{"formula": "ScS", "sg": "No. 194", "xc": "r2SCAN", "heat of formation [eV per atom]": -2.12, "observed": "ScS (Fm-3m): formation enthalpy -413 kJ/mol (powder, 298 K, mass-loss Knudsen effusion)"}
{"formula": "Mn2Ho2O7 pyrochlore", "xc": "r²SCAN+rVV10", "CB to CB+1 separation ΔE at the CBM k-point [eV]": 0.00, "minimum energy spacing between the highest and second-highest valence bands near the band edge [eV]": 0.00, "minimum eigenvalue of the hole effective-mass tensor [m₀]": 2.22, "largest principal effective mass of holes [m₀]": 2.22, "energy separation between the VBM and the opposite-spin valence band edge [eV]": 0.14, "vertical energy spacing from the valence band edge to the next band below [eV]": 0.00}